* lead cadmium tin antimonide (PbCdSn$_2$Sb$_4$) (space group I$\bar{4}$): PET-OMat-S (machine-learned potential) volume per atom 39.2 Å3/atom
* yttrium gallium nitride (YGaN$_2$) (space group P$\bar{4}$m2): AM05 elastic constant C$_{13}$ 112.8 GPa, elastic constant C$_{33}$ 164.9 GPa, elastic constant C$_{44}$ 26.55 GPa, ν$_H$ 0.386, polycrystalline longitudinal sound velocity 5.726 km s⁻¹, polycrystalline shear wave velocity 2.463 km s⁻¹
* CB$_4$Cl$_6$O (space group R3m), pressure: 1.5 GPa: HSE06+D3(BJ) computed direct gap E$_g$,dir 5.315 eV
* scandium sulfide (Sc$_2$S) (space group P6$_3$mc): r2SCAN DOS near E$_F$ (about ±0.2 eV) 0.920 states/eV per atom
* calcium manganese oxide (Ca$_3$Mn$_2$O$_5$) (space group Immm): r2SCAN net spin moment 0.68 Bohr magnetons per atom
* Al$_5$P$_4$As (space group Imm2), pressure: 8 GPa: DD-r2SCANH computed direct gap E$_g$,dir 2.179 eV
* magnesium diarsenate (Mg$_2$As$_2$O$_7$) (space group C2/m), pressure: 15 GPa: r2SCAN volume per atom 10.6 Å3/atom [lab value: Mg2As2O7 (C2/m) at ambient pressure: volume 11.77 Å³/atom (diffraction)]
* Co$_2$NiSi$_3$P$_6$ (space group C2), pressure: 8 GPa: r2SCAN+rVV10 computed bandgap 0.00 eV
* W$_2$CrFe intermetallic (space group Fm$\bar{3}$m), in the Ta$_2$CrFe lattice: r2SCAN computed bandgap 0.00 eV
* barium magnesium copper phosphide (BaMgCu$_2$P$_2$) (space group P$\bar{3}$m1), +1% (11$\bar{2}$0) biaxial strain: PBEsol DOS near E$_F$ (about ±0.2 eV) 0.116 states/eV per atom, energy difference ΔE with respect to the unstrained lattice 1.763 meV/atom, average in-plane stress (tensile positive) 1.513 GPa
* In2Ga3As4Sb (space group Cm): GFN1-xTB (tight binding) bulk modulus B$_0$ 59 GPa
* Ba$_4$SbTe$_2$Cl (space group I4/mmm): PBEsol (remark: doubtful) m$_e$* 0.36 m0
* BaGa$_2$S$_2$Te$_2$ (space group Cccm): PET-MAD-S 1.6 (machine-learned potential) G$_{VRH}$ 15.37 GPa, VRH Young's modulus 39.01 GPa, highest Γ-point phonon frequency of the simulation cell 354.8 1/cm, ν$_H$ 0.269, polycrystalline longitudinal sound velocity 3.287 km s⁻¹, polycrystalline shear wave velocity 1.847 km s⁻¹
* calcium cobalt oxide (CaCo$_2$O$_6$) (space group P$\bar{3}$1m): r2SCAN formation energy per atom -1.43 eV per atom
* Sr$_4$ZnAl intermetallic (space group P4/mmm), in the Ca$_4$ZnAl lattice: HSE06 computed bandgap 0.00 eV
* scandium gallium aluminum nitride (Sc$_3$GaAlN$_5$) (space group R3m), under uniaxial strain of +1.5% in the [0001] direction: r2SCAN energy difference ΔE with respect to the unstrained lattice 2.530 meV/atom, tension-positive uniaxial stress 4.178 GPa
* Ge$_7$Si$_5$C$_2$ (space group R3m): optPBE-vdW DOS near E$_F$ (about ±0.4 eV) 0.096 states/eV per atom
* MgCd$_3$S$_3$Se (space group Cm): optB88-vdW m$_e$* 0.14 m0
* Cs$_2$PtF$_4$Cl$_2$ (space group I4/mmm), under uniaxial strain of -2% in the [001] direction: r2SCAN mean transverse strain ε$_{trans}$ 0.275 %
* niobium tungsten ruthenium carbide (Nb$_2$WRuC$_4$) (space group P3m1): r2SCAN+SOC computed bandgap 0.00 eV
* molybdenum aluminum silicide (MoAlSi) (space group P3$_2$12): HISS computed bandgap 0.00 eV
* Mg2Rh6C (space group Fm-3m): LDA DOS near E$_F$ (about ±0.2 eV) 0.675 states/eV per atom
* WReS3Te (space group P3m1), +2.25% shear strain between [0001] and [1-100]: BEEF-vdW DOS near E$_F$ (about ±0.2 eV) 0.385 states/eV per atom, energy difference ΔE with respect to the unstrained lattice 0.163 meV/atom, σ$_{shear}$ 0.104 GPa
* rock-salt NaBr (space group Fm-3m): rev-vdW-DF2 volume per atom 26.3 Å3/atom [lab value: volume 26.64 Å³/atom (diffraction)]
* Cd4ZnSTe4 (space group R3m): PBEsol bulk modulus B$_0$ 45 GPa
* Mg$_2$SeTe (space group R$\bar{3}$m), -1.6% (0001) biaxial strain: PET-OMAD-S (machine-learned potential) volume per atom 22.4 Å3/atom
* scandium indium nitride (ScInN$_2$) (space group P$\bar{4}$m2), under uniaxial strain of -1.5% in the [001] direction: sX-LDA computed bandgap 1.92 eV
* MgTaNi2 (space group P4/mmm): SevenNet-l3i5 (machine-learned potential) volume per atom 14.9 Å3/atom
* SrYAl$_2$Ga$_2$ intermetallic (space group Imm2): PBEsol DOS near E$_F$ (about ±0.4 eV) 0.506 states/eV per atom, G$_{VRH}$ 46.75 GPa, VRH Young's modulus 113.5 GPa, highest Γ-point phonon frequency of the simulation cell 332.2 1/cm, ν$_H$ 0.214, polycrystalline longitudinal sound velocity 5.085 km s⁻¹
* TiTa$_4$Mo intermetallic (space group C2/m), +1.5% [100] uniaxial strain, lateral dimensions fixed: EAM (force field) lowest ω$_{opt}$(Γ) (< 0 if imaginary) 82.23 1/cm
* lead tin selenide (Pb$_4$SnSe$_5$) (space group C2/m): r2SCAN computed direct gap E$_g$,dir 0.399 eV
* SBr (space group Aea2), pressure: 6 GPa: rVV10 volume per atom 22.6 Å3/atom [lab value: SBr (Aea2) at ambient pressure: volume 30.02 Å³/atom (diffraction)]